O8Si3Ti (space group I-42d), I-4 order | r²SCAN+D3(BJ)-ATM | energy of formation -3.04 eV/atom
Br3F3Sc2 (space group R3) | SevenNet-0+D3(BJ) (machine-learned potential) | energy of formation -2.86 eV/atom
ordered MgSe0.8Te0.2 (space group Imm2) | PBEsol+D3(BJ) (remark: doubtful: it includes the strain energy of another functional's geometry) | energy of formation -1.08 eV/atom
Cd4LaSr (space group F-43m) | AM05 (remark: doubtful: it includes the strain energy of another functional's geometry) | energy of formation -0.34 eV/atom
Be3HgS2Se2 (space group R3m) | PET-OMat-S (machine-learned potential) | energy of formation -0.63 eV/atom
germanium telluride (GeTe) (space group F-43m) | rev-vdW-DF2 | energy of formation 0.21 eV/atom; vs experiment: GeTe (R3m): formation enthalpy = -0.169 eV/atom (298 K)
ordered GaP0.8As0.2 (space group R3m) | DFT-PBEsol (remark: doubtful: it includes the strain energy of another functional's geometry) | energy of formation -0.37 eV/atom
AuFePd6 (space group P4/mmm) | PET-OMat-S (machine-learned potential) | energy of formation -0.10 eV/atom
YMn6Ga6 (space group Immm) | DFT-PBE | energy of formation -0.20 eV/atom
B2CoNi (space group P4/mmm) | DFT (LDA) (remark: doubtful: it includes the strain energy of another functional's geometry) | energy of formation -0.07 eV/atom
NZr3 (space group P6_322) | RPBE (remark: doubtful: it includes the strain energy of another functional's geometry) | energy of formation -0.86 eV/atom
Ho5Eu3FeGa3 (space group P63mc) | PBE+U | energy of formation -0.22 eV/atom
Fe2AsBr (space group P-6m2), spins ferromagnetic | DFT-PBEsol | energy of formation 0.09 eV/atom
orthorhombic tridymite (silica) (space group C222_1) | BLYP | energy of formation -2.90 eV/atom; vs experiment: SiO2 (alpha quartz, P3121): formation enthalpy = -910.94 kJ/mol, or -3.1471 eV/atom
HgPbSSe (space group Pmm2) | DFT (r2SCAN) (remark: doubtful: it includes the strain energy of another functional's geometry) | energy of formation -0.34 eV/atom
ordered MoS1.25Se0.75 (space group Pm), Pm order with 25% unlike pairs | SevenNet-l3i5+D3(BJ) (machine-learned potential) | energy of formation -0.88 eV/atom
Fe2HgN2O8 (space group Fddd) | PBE+U | energy of formation -0.63 eV/atom
MoNb3S7Se (space group P3m1) | revPBE (remark: doubtful: it includes the strain energy of another functional's geometry) | energy of formation -1.01 eV/atom
ordered InTe0.5Se0.5 (space group R3m) | r²SCAN+D3(BJ) (remark: doubtful: it includes the strain energy of another functional's geometry) | energy of formation -0.54 eV/atom
LaSn2 (space group Cmce) | MACE-MPA-0 (machine-learned potential) | energy of formation -0.55 eV/atom
ScP (space group P63/mmc) | rSCAN (remark: doubtful: it includes the strain energy of another functional's geometry) | energy of formation -1.64 eV/atom; vs experiment: ScP (Fm-3m): formation enthalpy = -343 kJ/mol (298 K, Knudsen effusion at 1767-2209 K)
Al3NiPtRh (space group P3m1) | DFT-PBEsol | energy of formation -0.89 eV/atom
CSi3 (space group P3m1) | DFT-PBEsol | energy of formation 0.28 eV/atom
ZrSi3C2Ge2 (space group P3m1) | DFT (r2SCAN) (remark: doubtful: it includes the strain energy of another functional's geometry) | energy of formation 0.07 eV/atom
ordered TiS1.5Se0.5 (space group P3m1) | DFT (LDA) (remark: doubtful: it includes the strain energy of another functional's geometry) | energy of formation -1.23 eV/atom
Cd3CoO4 (space group Pm) | DFT (r2SCAN) (remark: doubtful: it includes the strain energy of another functional's geometry) | energy of formation -1.13 eV/atom
AgS3 (space group Im-3m) | PET-OMat-S (machine-learned potential) | energy of formation 0.33 eV/atom
Fe2MnNiB2 (space group Fmm2) | revPBE (remark: doubtful: it includes the strain energy of another functional's geometry) | energy of formation -0.28 eV/atom
Ta2VC3 (space group C2/m), C2/m order | DFT (LDA) (remark: doubtful: it includes the strain energy of another functional's geometry) | energy of formation -0.63 eV/atom
Ba2O9Sn3Sr (space group Cmmm) | DFT-PBEsol | energy of formation -2.31 eV/atom
ordered SnHf0.5Ti0.5O3 (space group Fm-3m) | DFT-PBE | energy of formation -2.32 eV/atom
zirconium monochloride (ZrCl) (space group R-3m) | DFT (LDA) | energy of formation -1.52 eV/atom; vs experiment: formation enthalpy = -63 kcal/mol (single crystal, 298.15 K)